Crystal & Space group & Case & Theory & Result & lab value \\
\hline
InAl2B2N5 & Imm2 & -1.5% uniaxial strain along [001] & DSH & calculated smallest direct gap 4.320 eV & - \\
β-Sn & I41/amd & +0.5% uniaxial strain along [001] & PET-MAD-S 1.6 (machine-learned potential) & volume 27.6 Å³/atom & unstrained Sn (I41/amd): volume 27.06 Å³/atom (298 K, diffraction) \\
Na2ZnSnSe2S2 & C2 & - & DFT (PBEsol) & energy of formation -0.73 eV/atom & - \\
ordered YP0.75Sb0.25 & Cmmm & same cell size and shape as Y4As3Sb & OFR2 & density of states within about 0.2 eV of the Fermi level 0.099 states/eV per atom & - \\
Ru2N & R-3m & under 8 GPa pressure & r2SCAN meta-GGA & volume 10.7 Å³/atom & - \\
KNaLiSb & R3m & - & r2SCAN meta-GGA & density 2.398 g/cm³; mean distance to the nearest neighbour 3.075 Å; lattice constant a 5.032 Å; lattice constant c 18.07 Å; mean distance from the Sb site to its 6 nearest neighbours 3.005 Å & - \\
Cu2InAlSe4 & I-4 & +1.5% biaxial strain in the (001) plane, other dimensions held & DD-PBE0 & calculated band gap 1.06 eV & - \\
K2BaW2O8 & R-3m & - & DFT (PBEsol) & elastic constant C44 10.64 GPa; highest zone-centre vibration of the computed cell 934.9 cm⁻¹; Poisson's ratio (Hill average) 0.339; longitudinal speed of sound in a polycrystal 3.239 km/s; transverse speed of sound in a polycrystal 1.599 km/s; elastic Debye temperature 207.3 K & - \\